DFT results

HSE06 gives NbNi2Al8 (Immm) a volume of 15 Å3/atom.
HSE06 gives Sc2GaSb (Cmcm, no. 63) (-2.4% uniaxial strain parallel to [001]) a volume of 23 Å3/atom.
HSE06 gives Mg2SnS4 (I-42m) a volume of 26 Å3/atom.
PBEsol gives In3Al3P5Sb (P3m1) (+1.5% biaxial strain in the (10-10) plane) a volume of 24 Å3/atom.
PBEsol predicts that CaAuSb (P6_3mc, no. 186) has a volume of 24 Å3/atom. Experimentally, CaAuSb (P63/mmc) has a volume of 23.85 Å³/atom (diffraction).
r²SCAN predicts that VWMoPd (P4mm, no. 99) (ordering with P4mm symmetry, 43% of pairs unlike) has a volume of 15 Å3/atom.
rev-vdW-DF2 predicts that ZrPt4S7Se3 (P3m1, no. 156) has a volume of 20 Å3/atom.
r²SCAN gives MnPt3Ni4 (P4/mmm, no. 123) (ε_biax = -0.5% in the (001) plane) (remark: not the ground state) a volume of 13 Å3/atom.
PBEsol gives CsMg2Pb2As3 (Pmmm, no. 47) a volume of 30 Å3/atom.
GAM gives CuB2SiO6 (R-3, no. 148) a volume of 9 Å3/atom.
PBEsol predicts that ScMn2Al4 (I4/mmm, no. 139) has a volume of 15 Å3/atom.
r²SCAN gives Nb7Ge (Pm-3, no. 200) a volume of 18 Å3/atom.